Computed values

crystal	symmetry	system	functional	remark	result	observed
MgCN₂ (magnesium carbodiimide)	R3̄m	+1% biaxial strain in the (11-20) plane	SevenNet-0 (machine-learned potential)	-	volume 11.3 Å³/atom	-
AgCu2Al4	I4/mmm	-	PBEsol	-	volume 15.3 Å³/atom	-
S₄SnW	P2/m	-	r²SCAN+rVV10	-	density of states within about 0.2 eV of the Fermi level 0.257 states/eV per atom	-
HfSe₇TeW₃	P3m1	-	vdW-DF-cx	-	density of states within about 0.4 eV of the Fermi level 0.183 states/eV per atom	-
corundum-type indium sulphide	-	-1% biaxial strain in the (11-20) plane	HSE06	-	lowest optical phonon at the zone centre (negative if imaginary) 64.63 cm⁻¹	-
Gd₄O₄SSe	C2/m	-	r2SCAN	-	bulk modulus 117 GPa	-
BeS₂Zn	I4̄2d	-	r2SCAN	-	formation energy -1.09 eV/atom	-
SrZnO₂ (strontium zincate)	Pnma	at 12 GPa	DD-r²SCANH	-	calculated smallest direct gap 5.014 eV	SrZnO2 (Pnma): band gap = 3.95 eV (nanostructure, optical absorption edge)
B4 magnesium selenide	-	+0.75% uniaxial strain along [1-100]	LDA	-	calculated smallest direct gap 2.534 eV	unstrained MgSe (zincblende, F-43m): band gap = 4.0 eV
Br₈CaRa₂Sr	C2/m	+2% uniaxial strain along [010]	r2SCAN	without LO-TO splitting	highest zone-center phonon 157 cm-1	-
HgSe₂Te₂Zn₃	R3m	+2% uniaxial strain along [1-100]	PBEsol+D3	-	calculated band gap 0.00 eV	-
AlHNaSb	P6₃mc	-	r²SCAN+D3(BJ)	-	calculated smallest direct gap 2.588 eV	-